Calculated properties

AgCuO [#67], under uniaxial strain of +1.2% in the [001] direction | PBE | cell parameter a 6.032 Å | unit-cell edge length b 7.480 Å | lattice parameter c 4.196 Å | ρ 6.576 g cm⁻³ | nearest-neighbor distance averaged over all atoms 1.936 Å | d_min(Cu–first shell) 1.829 Å
Au2P3 [C2/m] | LDA (remark: doubtful: it includes the strain energy of another functional's geometry) | formation enthalpy -0.1 eV per atom; vs expt.: formation enthalpy -97.5 kJ/mol (one of two discordant reported values)
B5P3Sb2 [R3m] | PET-OMAD-S (machine-learned potential) (remark: without LO-TO splitting) | highest optical phonon frequency at Γ 776 1/cm
Co₄GaAlO₇ [#194] | PBE+U | volume per atom 11 A^3/atom
TaNbNi₂Al₄ [#8], biaxial ε∥ = +0.75%, (001) plane | PET-OMat-S (machine-learned potential) | volume per atom 15 A^3/atom
hcp Zr, biaxial ε∥ = -2.4%, (0001) plane | PBEsol | computed VBM–CBM gap 0.0 eV; vs expt.: unstrained Zr (P63/mmc): band gap 0 eV (a metal, no gap)
In₂AlPAs₂ [#119] | PBE | elastic tensor component C13 43.80 GPa | elastic tensor component C33 85.87 GPa | elastic tensor component C44 41.26 GPa | Poisson's ratio from the Hill-averaged bulk and shear moduli 0.269 | empirical Vickers hardness estimate 4.791 GPa | vL (polycrystal) 4.676 km s⁻¹
GeSnBr₂I₂ [#160] | rev-vdW-DF2 (remark: doubtful) | reciprocal of the direction-averaged inverse hole effective mass 2.061 m0